At the r2SCAN meta-GGA level, HgTi<sub>2</sub>N in Cmcm shows an average volume per atom of 14.1 Å^3/atom.
According to r2SCAN+rVV10, ZnCdTh<sub>2</sub>As<sub>2</sub>N<sub>2</sub> in R-3m has an average volume per atom of 19.8 Å^3/atom.
According to r2SCAN+rVV10, Ga<sub>9</sub>K<sub>7</sub>S<sub>16</sub> in P1 has an average volume per atom of 24.3 Å^3/atom.
At the r2SCAN meta-GGA level, La<sub>2</sub>C<sub>2</sub>N in C2/m shows an average volume per atom of 17.8 Å^3/atom.
According to r2SCAN+U, Ni<sub>12</sub>Mg<sub>11</sub>CuO<sub>24</sub> in P-1 has an average volume per atom of 9.2 Å^3/atom.
According to r2SCAN+rVV10, InBH<sub>4</sub> in F-43m has an average volume per atom of 12.4 Å^3/atom.
At the r2SCAN+rVV10 level, La2TeS2 in I-42d shows an average volume per atom of 27.9 Å^3/atom.
At the r2SCAN meta-GGA level, LaLi<sub>3</sub>As<sub>2</sub> in P-3m1 shows an average volume per atom of 19.3 Å^3/atom.
At the r2SCAN meta-GGA level, Zn<sub>3</sub>Ru in I4/mmm shows an average volume per atom of 13.5 Å^3/atom. Measurements on it find a volume of 13.80 Å³/atom (293 K, diffraction).
According to r2SCAN meta-GGA, Hf4C3 in Pm-3m has an average volume per atom of 14.1 Å^3/atom.
According to r2SCAN meta-GGA, TaCu<sub>3</sub>SeS<sub>3</sub> in R3m has an average volume per atom of 21.1 Å^3/atom.
At the r2SCAN meta-GGA level, Hg<sub>2</sub>Ti in P6<sub>3</sub>/mmc shows an average volume per atom of 20.5 Å^3/atom.